First-principles data

HSE06@PBE predicts that a (11-20) slab of Sn2GeSeTe2 in P3m1 (4.3-Å-thick slab) has a calculated band-gap energy of 1.34 eV.

GGA-PBEsol predicts that ordered Ba0.5Sr0.5 in Pm-3m has a theoretical density of 3.394 g cm⁻³, an average nearest-neighbour interatomic distance of 4.150 angstrom, a mean bond length at the Ba site for 8-fold coordination of 4.150 angstrom and a mean bond length at the Sr site for 8-fold coordination of 4.150 angstrom.

PET-OMAD-S (machine-learned potential) gives ordered InSb0.75P0.25 in P-43m an isotropic aggregate VP of 3.640 km s⁻¹, a shear sound speed (polycrystalline) of 1.884 km s⁻¹ and a Debye temperature from elastic constants of 197.6 K.

LAK predicts that a (110) slab of NbNO in I41md (7.0-Å-thick slab) has an E_vac − E_VBM of 6.57 eV.

rev-vdW-DF2 gives Ti3CN2 in Cmmm (remark: doubtful: it includes the strain energy of another functional's geometry) an enthalpy of formation of -1.68 eV atom⁻¹.

revPBE predicts that the (11-20) surface of Sn2Si3C4Ge in P3m1 (3.4 Å film) has an E_vac − E_VBM of 4.48 eV.

GFN1-xTB (tight binding) gives a nanosheet of SnNb3Se2S6 an average DOS within approximately ±0.4 eV of the Fermi level of 0.825 states/eV per atom.

PBE+D3(BJ) predicts that a sheet of Ga2SeS in P3m1 (1 layer) has an energy of cleavage of 0.29 J m-2.

GGA-PBEsol gives ordered GaAs0.75P0.25 in P-43m a theoretical density of 5.046 g cm⁻³, an average nearest-neighbour interatomic distance of 2.404 angstrom, an a-axis length of 5.603 angstrom, a mean bond length at the As site for 4-fold coordination of 2.442 angstrom and a mean bond length at the P site for 4-fold coordination of 2.381 angstrom.

LDA gives Ta2ScLaO8 in C2 an enthalpy of formation of -3.49 eV atom⁻¹.

Experiment gives undoped BiSbSe2Te (alloy, R-3m) a band gap of 0.26 eV (5 K, onset of infrared transmittance). HSE06@PBE gives V_Te^{×} in BiSbSe2Te in R3m (35-site supercell) a calculated widest band gap in the vicinity of the Fermi level of 0.675 eV and a calculated E_LUMO − E_HOMO of 0.675 eV.

r²SCAN gives a (11-20) slab of NbTaC in P3m1 (9.3-Å-thick slab) an average DOS within approximately ±0.2 eV of the Fermi level of 0.531 states/eV per atom.

LAK predicts that Ti4CN3 in P4/mmm has an average DOS within approximately ±0.4 eV of the Fermi level of 0.350 states/eV per atom.

PET-OMat-S (machine-learned potential) predicts that Th_Al^{×} (12-fold site) in Al8Cr4Th in I4/mmm (relative to the pure elements, supercell of 26 atoms) has a formation energy E_f of 2.38 eV.

HSE06@PBE predicts that a (001) slab of monoclinic HfO2 in P21/c (10.5-Å-thick slab) has an E_vac − E_VBM of 8.45 eV.

PBE+D3(BJ) predicts that a nanosheet of TaHfSe2Te2 in Pm (1 layer thick) (remark: doubtful) has an electron work function of 4.35 eV.

GGA-PBE gives a (110) slab of tetragonal WSi2 in I4/mmm (9.1-Å-thick slab) an average DOS within approximately ±0.2 eV of the Fermi level of 0.479 states/eV per atom.

r²SCAN gives Fe2Te3Se in Pm an enthalpy of formation of -0.09 eV atom⁻¹.

r²SCAN gives Zn9Te8Cl in Cm (middle pair) (remark: doubtful) a pair interaction energy (negative = attractive) of 0.083 eV.

PET-OMat-S (machine-learned potential) predicts that the (0001) surface of Cu3Sn in P63/mmc (4.3 Å film) has a surface energy σ of 0.98 J m-2.

HSE gives a nanosheet of MgGe5O6 a calculated band-gap energy of 3.22 eV.

In experiments on bulk AgCl (phase not stated), the smallest direct gap is 5.46 eV (4.2 K, exciton peak plus binding energy, optical absorption). GGA-PBEsol predicts that a (10-10) slab of AgCl in P63mc (7.3-Å-thick slab) has a calculated minimum direct band gap of 1.404 eV.

HSE gives a (111) slab of diamond (C) (12.3-Å-thick slab passivated with hydrogen) an E_vac − E_VBM of 4.15 eV.

HSE06+D3(BJ)-ATM gives the (100) surface of Ga5P2As2Sb in Imm2 (8.0 Å film) a CBM depth below vacuum of 3.80 eV.